First-principles data

Calculations on CsRbAu2Te2Se4 (C2) (+0.5% uniaxial strain along [100]) with r2SCAN yield a unit-cell edge length a of 6.942 angstrom, a unit cell dimension b of 12.89 angstrom, a lattice parameter c of 7.883 angstrom, a ρ_calc of 5.726 g/cm³, a mean distance to the closest neighbouring atom of 2.684 angstrom and a min. Rb–1NN distance of 3.531 angstrom. Calculations on orthorhombic barium disilicide (Pnma) ((010) in-plane biaxial strain of +0.8%) with r2SCAN yield a unit-cell edge length a of 9.121 angstrom, a unit cell dimension b of 6.716 angstrom, a lattice parameter c of 11.69 angstrom, a ρ_calc of 3.589 g/cm³, a mean distance to the closest neighbouring atom of 2.738 angstrom and a min. Si–1NN distance of 2.389 angstrom. Experimentally, BaSi2 (Pnma) has a = 8.92, b = 6.75, c = 11.57 Å (diffraction, on the paper's own axes). Experimentally, unstrained BaSi2 (orthorhombic BaSi2 type, Pnma) has a density of 3.54 g/cm³. With r2SCAN, we obtain for yttrium cobalt germanide (YCoGe) (P4/nmm) a unit-cell edge length a of 4.006 angstrom, a ρ_calc of 6.780 g/cm³, a mean distance to the closest neighbouring atom of 2.579 angstrom and an average distance from Ge to its 4 nearest neighbors of 2.423 angstrom. Calculations on Ti2TaAl5 intermetallic (I4/mmm) with r2SCAN yield a unit-cell edge length a of 3.930 angstrom, a lattice parameter c of 16.37 angstrom, a ρ_calc of 5.405 g/cm³ and a mean distance to the closest neighbouring atom of 2.761 angstrom. Calculations on MgGa2Al2 intermetallic (I4/mmm) with r2SCAN yield a unit-cell edge length a of 4.105 angstrom, a lattice parameter c of 11.03 angstrom, a ρ_calc of 3.890 g/cm³ and a mean distance to the closest neighbouring atom of 2.616 angstrom. Calculations on TaRh3 intermetallic (P6_3/mmc) with r2SCAN yield a unit-cell edge length a of 5.498 angstrom, a lattice parameter c of 4.407 angstrom, a ρ_calc of 14.09 g/cm³ and a mean distance to the closest neighbouring atom of 2.709 angstrom. Calculations on SiGe (P3m1) with HSE06 yield a unit-cell edge length a of 3.919 angstrom, a lattice parameter c of 16.07 angstrom, a ρ_calc of 3.913 g/cm³, a mean distance to the closest neighbouring atom of 2.401 angstrom, a min. Ge–1NN distance of 2.401 angstrom and a distance from Ge to its farthest first-shell neighbor of 2.418 angstrom. Calculations on D022 niobium trialuminide (I4/mmm) with r2SCAN yield a unit-cell edge length a of 3.834 angstrom, a lattice parameter c of 8.577 angstrom, a ρ_calc of 4.579 g/cm³, a mean distance to the closest neighbouring atom of 2.711 angstrom, a min. Al–1NN distance of 2.711 angstrom and a distance from Al to its farthest first-shell neighbor of 2.876 angstrom. Experiment gives it a = 3.841, c = 8.609 Å (D0_22). Experiment gives NbAl3 (DO22, I4/mmm) a density of 4.5 g/cm³ (approximate). With HSE06, we obtain for cadmium diarsenide (CdAs2) (I4_122) a unit-cell edge length a of 8.062 angstrom, a lattice parameter c of 4.706 angstrom, a ρ_calc of 5.694 g/cm³, a mean distance to the closest neighbouring atom of 2.532 angstrom, a min. Cd–1NN distance of 2.727 angstrom and a distance from Cd to its farthest first-shell neighbor of 2.727 angstrom. As measured, it has a = 7.95, c = 4.67 Å (powder, X-ray diffraction) and a density of 5.8 g/cm³ (directly measured). Calculations on Heusler GaCo2Hf (-2% uniaxial deformation along [111]) with r2SCAN yield a unit-cell edge length a of 5.969 angstrom, a ρ_calc of 11.44 g/cm³, a mean distance to the closest neighbouring atom of 2.535 angstrom, a min. Co–1NN distance of 2.529 angstrom, a distance from Co to its farthest first-shell neighbor of 2.603 angstrom and an average strain perpendicular to the loading direction of 0.524 %. As measured, unstrained GaCo2Hf (Fm-3m) has a = 6.032 Å. With r2SCAN, we obtain for BaPdZn2Sn (Imm2) (at 2 GPa) a unit-cell edge length a of 4.662 angstrom, a unit cell dimension b of 4.722 angstrom, a lattice parameter c of 10.30 angstrom, a ρ_calc of 7.221 g/cm³, a mean distance to the closest neighbouring atom of 2.767 angstrom and a ⟨d⟩ from the Sn site to its 5 NNs of 2.700 angstrom. With r2SCAN, we obtain for Zr2Hf2CN3 (Pmmm) a unit-cell edge length a of 3.247 angstrom, a unit cell dimension b of 4.573 angstrom, a lattice parameter c of 6.503 angstrom, a ρ_calc of 10.21 g/cm³ and a mean distance to the closest neighbouring atom of 2.279 angstrom.